Computed values

Compound & Space group & System & Method & Result & observed \\
\hline
Sc2O3 & P-42_1c & - & MACE-MPA-0 (machine-learned potential) & atomic volume 14.7 Å^3/atom & Sc2O3 (Ia-3): volume 11.89 Å³/atom (296 K, diffraction) \\
BaNiF4 & Cmc2_1 & +1.5% uniaxial deformation along [100] & PET-OMat-S (machine-learned potential) & total energy per atom referenced to zero strain 0.933 meV atom⁻¹; σ_uniaxial (tensile > 0) 1.294 GPa & - \\
Fe3Pt3PdNi5 & Pm & +1% uniaxial deformation along [100] & GGA-PBE & atomic volume 13.0 Å^3/atom & - \\
SrCu4As2 & R-3m & -1% (0001) biaxial strain & r²SCAN & atomic volume 16.6 Å^3/atom & unstrained SrCu4As2 (R-3m): volume 17.08 Å³/atom (diffraction) \\